{"compound": "monoclinic MnFe2Pt3", "space_group": "P2/m, no. 10", "method": "optB88-vdW", "remark": "not the ground state", "total magnetic moment per atom [μ_B/atom]": 1.70}
{"compound": "orthorhombic VZn3", "space_group": "Cmcm, no. 63", "method": "DFT-PBEsol", "total magnetic moment per atom [μ_B/atom]": 0.18}
{"compound": "L12 MnPt3", "space_group": "Pm-3m", "system": "+0.8% biaxial strain in the (110) plane", "method": "DFT-r2SCAN", "total magnetic moment per atom [μ_B/atom]": 1.16, "expt.": "unstrained MnPt3 (Pm-3m): saturation moment per atom = 1.01 μB"}
{"compound": "B2 CoFe", "space_group": "Pm-3m, no. 221", "system": "biaxially strained by -3% in the (111) plane", "method": "DFT (LDA)", "total magnetic moment per atom [μ_B/atom]": 2.11, "expt.": "unstrained CoFe (CsCl type (B2), Pm-3m): saturation moment per atom = 2.35 μB (atomically ordered)"}
{"compound": "tetragonal La2Mn2O3S2", "space_group": "I4/mmm, no. 139", "system": "lattice parameters set to La2Fe2O3S2 values", "method": "rev-vdW-DF2+SOC", "total magnetic moment per atom [μ_B/atom]": 0.95}
{"compound": "NaMnSb", "space_group": "P4/nmm", "system": "-1.5% uniaxial strain along [100]", "method": "DFT-r2SCAN", "total magnetic moment per atom [μ_B/atom]": 0.00}
{"compound": "monoclinic HfMnAu4", "space_group": "C2/m, no. 12", "system": "+1.5% [010]/[100] shear strain", "method": "r2SCAN+rVV10", "total magnetic moment per atom [μ_B/atom]": 0.73}
{"compound": "rhombohedral TiVMo2O6", "space_group": "R3, no. 146", "system": "biaxially strained by +3.6% in the (0001) plane", "method": "vdW-DF-C09", "remark": "doubtful: the cells may be in different spin or electronic states, so their differences needn't come from the stated change", "total magnetic moment per atom [μ_B/atom]": 0.41}
{"compound": "tetragonal Co2Ni3Ag", "space_group": "P4/mmm, no. 123", "system": "biaxially strained by +1.5% in the (001) plane", "method": "DFT-HSE06", "remark": "doubtful: the cell isn't fully relaxed", "total magnetic moment per atom [μ_B/atom]": 1.12}
{"compound": "orthorhombic V2Mn3Al", "space_group": "Cmmm, no. 65", "system": "uniaxial strain ε = +1.6% along [100]", "method": "DFT-PBEsol", "remark": "doubtful", "total magnetic moment per atom [μ_B/atom]": 0.30}
{"compound": "NiIr2", "space_group": "P-3m1", "system": "on the lattice of RuIr2", "method": "LDA (VWN)", "total magnetic moment per atom [μ_B/atom]": 0.09}
{"compound": "tetragonal TaTiCrRu", "space_group": "P4mm, no. 99", "method": "r2SCAN+rVV10", "total magnetic moment per atom [μ_B/atom]": 0.19}
{"compound": "tetragonal Y2TiInN", "space_group": "P4/mmm, no. 123", "system": "lattice parameters set to Y2HfInN values", "method": "rev-vdW-DF2", "total magnetic moment per atom [μ_B/atom]": 0.21}
{"compound": "trigonal Co3Ag2Ru3", "space_group": "P3m1, no. 156", "system": "lattice parameters set to Co3Ag2Cu3 values", "method": "DFT-PBEsol", "remark": "doubtful", "total magnetic moment per atom [μ_B/atom]": 0.20}
{"compound": "tetragonal FeGa2Te4", "space_group": "P-42m, no. 111", "system": "uniaxial strain ε = -2.4% along [001]", "method": "DFT-r2SCAN", "remark": "not the ground state", "total magnetic moment per atom [μ_B/atom]": 0.57}
{"compound": "tetragonal Rh2CoSb", "space_group": "I4/mmm, no. 139", "method": "DFT (LDA)", "total magnetic moment per atom [μ_B/atom]": 0.51, "expt.": "saturation moment per atom = 0.65 μB (tetragonal D0_22 Heusler, single crystal, 2 K, magnetometry)"}
{"compound": "tetragonal Sc2ZrCo3", "space_group": "P4/mmm, no. 123", "method": "DFT-HSE06", "total magnetic moment per atom [μ_B/atom]": 0.22}
{"compound": "cubic Ba2LaFeO6", "space_group": "Fm-3m, no. 225", "system": "lattice parameters set to Ba2ScFeO6 values", "method": "DFT-HSE06", "total magnetic moment per atom [μ_B/atom]": 0.30}
{"compound": "orthorhombic Ti3V2WRh3Ga3", "space_group": "Imm2, no. 44", "method": "DFT (LDA)", "total magnetic moment per atom [μ_B/atom]": 0.54}
{"compound": "tetragonal LuScTi4Co6", "space_group": "I4/mmm, no. 139", "method": "r2SCAN+rVV10", "total magnetic moment per atom [μ_B/atom]": 0.35}
{"compound": "cubic Mo3Co", "space_group": "Pm-3n, no. 223", "system": "lattice parameters set to Mo3Al values", "method": "DFT-PBEsol", "total magnetic moment per atom [μ_B/atom]": 0.38}
{"compound": "monoclinic Ni8AgAu", "space_group": "P2/m, no. 10", "method": "LDA (VWN)", "total magnetic moment per atom [μ_B/atom]": 0.47}
{"compound": "tetragonal MgMoNi2C", "space_group": "P4/mmm, no. 123", "method": "DFT-r2SCAN", "total magnetic moment per atom [μ_B/atom]": 0.33}
{"compound": "monoclinic NiC2N2S2", "space_group": "C2/m, no. 12", "method": "LDA+U", "total magnetic moment per atom [μ_B/atom]": 0.29}